Calculated properties

Task: estimate the OFR2 result for Hf2ZrIrAu2Al3 (Amm2).
Answer: D(E) averaged from about 0.4 eV below to about 0.4 eV above E_F 0.528 states/eV per atom

Q: What does BEEF-vdW give for Pb substituting for Sb in Zr5TaSb2 (C2/c) (1 in 8) (remark: doubtful: it includes the strain energy of another functional's geometry)?
A: The substitution energy is 1.35 eV.

In the lab, bulk SrCrO4 (P21/c) shows a band gap of 2.44 eV (powder, UV-visible diffuse reflectance).
Task: estimate the MS1 result for the (001) surface plane of strontium chromate (I41/a) (film 9.2 angstroms in thickness).
Answer: calculated electronic band gap 2.82 eV

Task: estimate the DFT (r2SCAN) result for a neutral Sr self-interstitial in CuSr (Pnma) (supercell of 32 atoms, under strontium-rich conditions) (remark: doubtful).
Answer: formation energy 2.03 eV

Q: What does SevenNet-0 (machine-learned potential) give for TaNb6C2N5 (P-6m2)?
A: The polycrystalline shear modulus in the Voigt-Reuss-Hill approximation is 133.9 GPa, the Hill Young's modulus E_H is 347.2 GPa, the elastic constant C11 is 430.2 GPa, the elastic constant C12 is 167.4 GPa, the elastic constant C13 is 180.6 GPa and the elastic constant C33 is 699.1 GPa.

Task: estimate the SOGGA result for Sn3Pd6Sr3As2P (Fmm2) (remark: doubtful: it includes the strain energy of another functional's geometry).
Answer: ΔE_f -0.76 eV atom⁻¹

Task: estimate the DFT-PBEsol result for the (010) surface plane of PrAsTe (Pnma) (film 4.1 angstroms in thickness).
Answer: total magnetic moment per atom 0.67 μB per atom

Task: estimate the SevenNet-0 (machine-learned potential) result for Sc8C2O (C2/m) (remark: without LO-TO splitting).
Answer: highest phonon wavenumber at q = 0 (without LO–TO splitting) 560 1/cm

Task: estimate the BEEF-vdW result for the (10-11) surface of FeCo4 (P-3m1) (8.5 Å film).
Answer: calculated electronic band gap 0.00 eV

Task: estimate the r²SCAN+D3(BJ)-ATM result for Bi2Si2O7 (C2/m).
Answer: orientationally averaged effective hole mass (harmonic average) 0.941 m_e

Q: What does r²SCAN+D3(BJ)-ATM give for Hf at the Y position in Lu2Y2La2O9 (P-3m1) (1 out of 6)?
A: The net magnetic moment of the simulation cell (spin only) is 1 μB and the max. atomic spin moment m_s is 0.063 μB.

Q: What does MS-B86bl give for Cd substituting for Zn in CuZnAs (F-43m) (1 in 8) (remark: doubtful: it includes the strain energy of another functional's geometry)?
A: The substitution energy is 0.37 eV.

Q: What does DFT (LDA) give for the (110) surface plane of AlIrZrMg (F-43m) (film 11.3 angstroms in thickness) (remark: doubtful: it includes the strain energy of another functional's geometry)?
A: The surface energy σ is 1.88 J m-2.

Q: What does WC give for the (110) surface plane of CoFeTi2Sb2 (I-42d) (film 6.2 angstroms in thickness)?
A: The work function φ is 3.98 eV.

Task: estimate the DFT-PBEsol result for the (001) surface plane of RbFr4Br5 (Immm) (film 12.8 angstroms in thickness).
Answer: CBM depth below vacuum 1.95 eV

Task: estimate the WC result for the (001) surface plane of orthorhombic CsO4I (Pnma) (film 7.2 angstroms in thickness).
Answer: E_vac − E_VBM 6.98 eV